alpha-SnS (Pnma) by r2SCAN+rVV10 shifted to the HSE06 gap => long-wavelength limit of the optical refractive index n∞ 3.52, ε_inf 12.4, RI at 589 nm 4.35, birefringence Δn at long wavelengths 0.072, refractive-index anisotropy at 589 nm 0.536, energy at which direct absorption first reaches 1 per micrometre 1.42 eV [observed: electronic permittivity 14 (single crystal, along c, 300 K, oscillator fit to polarised far-infrared reflectivity); SnS (Pnma): refractive index 3.6 (single crystal, doped, infrared reflectivity)]